We ran PBEsol on monoclinic Al2Ga2N3P (Cm) and found that its cell volume per atom is 13.0 Å³/atom.

We ran HISS on CaTiPt2Ge (I-4m2) and found that its calculated band gap Eg is 0.00 eV.

Experiment gives BaBiO3 (breathing-distorted perovskite, C2/m) a highest zone-centre phonon of 565 cm⁻¹ (Raman scattering). We ran r²SCAN on rhombohedral barium bismuthate (remark: without LO-TO splitting) and found that its maximum zone-center phonon frequency (no LO-TO splitting) is 518 1/cm.

We ran HSE06 on trigonal Al9AgMoW (P312) and found that its calculated band gap Eg is 0.00 eV.

We ran LDA on tetragonal CsClF (I4/mmm) (remark: doubtful) and found that its mh* (harmonic average over directions) is 3.561 m₀.

We ran r²SCAN on Ta2Mo3 (I4/mmm) (on the lattice of W2Mo3) (remark: without LO-TO splitting) and found that its maximum zone-center phonon frequency (no LO-TO splitting) is 283 1/cm.

When tetragonal In2Pt2Sr (I4/mmm) is calculated with HSE06, the average DOS within approximately ±0.2 eV of the Fermi level is 0.425 states/eV per atom.

When orthorhombic GaNi2Y2 (Immm) is calculated with PBEsol+U, the cell volume per atom is 17.9 Å³/atom.

Experiment gives unstrained CdS (F-43m) a volume of 24.81 Å³/atom (diffraction). When rhombohedral cadmium sulfide (CdS) (R3m) (+2.25% equibiaxial strain in (0001)) is calculated with Stillinger-Weber (force field), the cell volume per atom is 25.7 Å³/atom.

We ran PBEsol on orthorhombic MoTi5 (Cmmm) (remark: without LO-TO splitting) and found that its maximum zone-center phonon frequency (no LO-TO splitting) is 249 1/cm.

When plattnerite (lead dioxide) (-2.4% equibiaxial strain in (100)) is calculated with r²SCAN, the lowest optical phonon frequency at Γ (imaginary shown as negative) is 89.92 1/cm.

We ran r²SCAN on In2GaAlAs4 (P-4m2) (remark: without LO-TO splitting) and found that its maximum zone-center phonon frequency (no LO-TO splitting) is 360 1/cm.

When HfZr2C3 (P3m1) (-1.6% biaxial strain in the (0001) plane) is calculated with HSE06, the cell volume per atom is 15.9 Å³/atom.

We ran LDA on TiNbCo2NiAl (C2/m) (remark: doubtful: it includes the strain energy of another functional's geometry) and found that its mixing energy relative to Ti2Co2NiAl and Nb2Co2NiAl in the Cmmm structure is 26.94 meV per atom.

When unstrained BP (F-43m) is measured, the band gap is 2.0 eV (298 K). When wurtzite boron phosphide (P63mc) (+0.8% uniaxial deformation along [11-20]) is calculated with CAM-B3LYP, the calculated band gap Eg is 4.77 eV.

We ran PBEsol on monoclinic ZnCdMg4O6 (Pm) (remark: doubtful) and found that its mh* (harmonic average over directions) is 1.737 m₀.